First-principles data

r2SCAN+U run on triclinic NaO₆Si₂Ti in P-1, triclinic finished: energy of formation = -3.0 eV per atom
DFT-r2SCAN run on orthorhombic Ca₂LuO₅Tl in Cmc2₁, orthorhombic finished: energy of formation = -2.7 eV per atom
DFT-r2SCAN run on trigonal BaMnO₈Se₂ in P321, trigonal finished: energy of formation = -1.5 eV per atom
DFT-r2SCAN run on BiCd2VO6 in Cmc21 finished: energy of formation = -1.8 eV per atom
DFT-r2SCAN run on monoclinic Li₂Mn₃O₆ in C2/m, monoclinic finished: energy of formation = -2.1 eV per atom
r2SCAN+D4 run on monoclinic Ag₂S (silver(I) sulfide) in C2/c, monoclinic finished: energy of formation = -0.1 eV per atom [experiment: Ag2S (α): formation enthalpy -32.59 kJ/mol (298.15 K)]
HSEsol run on orthorhombic AsCu₃S₄ in Pmn2₁, orthorhombic finished: energy of formation = -0.3 eV per atom [experiment: formation enthalpy -172.2 kJ/mol, or -0.2231 eV/atom (powder, 298 K, EMF)]
r2SCAN0 run on cubic Cl₆Cs₂Th in Fm-3m, cubic finished: energy of formation = -2.5 eV per atom [experiment: Cl6Cs2Th (P-3m1): formation enthalpy -508.7 kcal/mol (298 K, solution calorimetry)]